WC gives the (0001) surface of β-Ge3N4 (P63/m) (6.2 Å film) an electron affinity of 5.17 eV.

r²SCAN gives neutral oxygen at an interstitial site (Oᵢ) in tetragonal ThGeSe (I4/mmm, No. 139) (30-atom supercell) (remark: doubtful: the cells may differ in a second way, such as a distortion that only some of them made, so their differences needn't come from the stated change) an electronic DOS in a window of about ±0.4 eV centered on the Fermi energy of 0.130 states/eV per atom.

PBEsol predicts that the (101) surface plane of C16 Al₂Cu (d_slab = 7.5 Å) has an electron work function of 4.50 eV.

r²SCAN predicts that a neutral arsenic-on-gallium antisite (As(Ga)) in rhombohedral GaBAs₂ (R3m, No. 160) (28-atom supercell) has a computed maximum gap around the Fermi energy of 0.368 eV and a computed E_LUMO − E_HOMO of 0.368 eV.

PBEsol predicts that the (110) surface plane of tetragonal Mg₄ZnO₅ (I4/mmm, No. 139) (d_slab = 4.2 Å) has an electron affinity of 2.46 eV.

PBEsol gives a neutral antimony-on-indium antisite (Sb(In)) in a sheet of InSbSe₃ (20-atom supercell) an electronic DOS in a window of about ±0.4 eV centered on the Fermi energy of 0.124 states/eV per atom.

PBE predicts that the (100) surface of VReSi4 (C2/m) (3.9 Å film) has a mean nearest-neighbour distance of 2.516 Å, a film thickness (nucleus to nucleus) of 2.496 Å and a smallest interatomic separation of 2.491 Å.

PBE predicts that the (001) surface plane of rock-salt RbCl (d_slab = 13.4 Å) has an ionization energy of 6.00 eV.

PBE gives the (112̄0) surface plane of rhombohedral ZnPtAs₂ (R3m, No. 160) (d_slab = 8.0 Å) a computed energy band gap of 0.00 eV.

HSE06 predicts that the (100) surface plane of tetragonal KLaTiO₄ (P4/nmm, No. 129) (d_slab = 9.5 Å) has a computed energy band gap of 4.09 eV. Experimentally, bulk KLaTiO4 (P4/nmm) has a band gap of 4.09 eV (powder).

LDA predicts that a neutral indium-on-gallium antisite (In(Ga)) in a sheet of InGaSe₂ (48-atom supercell) (remark: doubtful) has an ionization energy of 5.46 eV.

PBEsol gives a neutral titanium-on-hafnium antisite (Ti(Hf)) (next to 3 C and 3 N) in rhombohedral Hf₂Ti₃CN₄ (R3m, No. 160) (40-atom supercell) an electronic DOS in a window of about ±0.4 eV centered on the Fermi energy of 0.349 states/eV per atom.

PBE+D3(BJ) gives a sheet of CdZnCl2Br2 (Cm) (2 layers) an ionization energy of 7.21 eV.

PBEsol predicts that a sulfur atom occupying a chlorine lattice site (S(Cl)) in tetragonal Ac₂O₂BrCl (P4mm, No. 99) (1-in-4 replacement) has a ΔE_sub of 2.99 eV.

PBE0@PBE gives a nanosheet of rhombohedral CdCl₂ (R3̄m, No. 166) (1-layer) an electron affinity of 3.31 eV.

r²SCAN gives trigonal AlGa₂B₃N₃P₃ (P31m, No. 157) (remark: doubtful: it includes the strain energy of another functional's geometry) an alloy formation enthalpy from the P3m1 parent compounds AlBNP and GaBNP of -1.075 meV atom⁻¹.

PBE predicts that a nanosheet of monoclinic SnGeSeTe (Pm, No. 6) (2L) (remark: doubtful) has an ionization energy of 3.61 eV.

PET-OMat-S (machine-learned potential) gives FeCoB2 (Pmn21) an average volume per atom of 7.9 A^3/atom.

PBEsol predicts that NbTa3Se8 (C2/m) has a computed energy band gap of 0.00 eV.

PBE gives the (100) surface plane of tetragonal SrAl₄ (I4/mmm, No. 139) (d_slab = 6.6 Å) an electron work function of 3.49 eV. In experiments on SrAl4 (body-centred tetragonal, I4/mmm), the work function is 3.05 eV (film, (001) face, UPS secondary electron cutoff).

HSE06@PBE gives rhombohedral KNaSb₂O₆ (R3, No. 146) a computed maximum gap around the Fermi energy of 4.204 eV and a computed E_LUMO − E_HOMO of 4.204 eV.

PBEsol predicts that a selenium atom occupying a chlorine lattice site (Se(Cl)) in monoclinic H₆AlO₄Cl (C2/c, No. 15) (1-in-4 replacement) has a ΔE_sub of 3.26 eV.

optB86b-vdW gives a nanosheet of α-GeSe (Pnma, No. 62) (1-layer) an ionization energy of 4.61 eV. Measurements on GeSe (orthorhombic (GeS-type, Pnma)) find an ionisation energy of 5.47 eV (photoemission).

PBEsol gives the (112̄0) surface plane of rhombohedral TlBiS₂ (R3̄m, No. 166) (d_slab = 4.1 Å) a mean nearest-neighbour distance of 2.655 Å, a film thickness (nucleus to nucleus) of 2.446 Å and a smallest interatomic separation of 2.540 Å.